Computed values

HSE predicts that K4Cu4SeS3 (space group Imm2) has a computed minimum vertical band gap of 1.455 eV.

DSH predicts that CaSc2TiO6 (space group R-3) (on the lattice of CaSc2HfO6) has a computed minimum vertical band gap of 6.853 eV.

GGA-PBEsol gives Sr2SH2 (space group P-3m1) an average electron effective mass of 0.58 m_0.

r²SCAN gives SnHgAs2 (space group I-42d) a V/N of 28.5 Å³ per atom.

HSE predicts that HgZnBe2S4 (space group P-42m) (-0.5% biaxial strain in the (001) plane) has a computed minimum vertical band gap of 2.960 eV, an elastic strain energy of 0.312 meV atom⁻¹ and a mean in-plane normal stress in the tension-positive convention of -0.552 GPa.

DSH gives YBO2Se (space group Cmc21) a computed E_gap of 4.30 eV. When YBO2Se (Cmc21) is measured, the band gap is 3.45 eV (optical).

MACE-MPA-0+D3(BJ) (machine-learned potential) gives Mg2SrCs2S4 (space group C2/m) (-1.6% biaxial strain in the (001) plane) (remark: without LO-TO splitting) a highest optical phonon frequency at Γ of 365 cm-1.

r²SCAN+D4 predicts that Sr2In2O5 (space group I-42m) has an average electron effective mass of 0.33 m_0.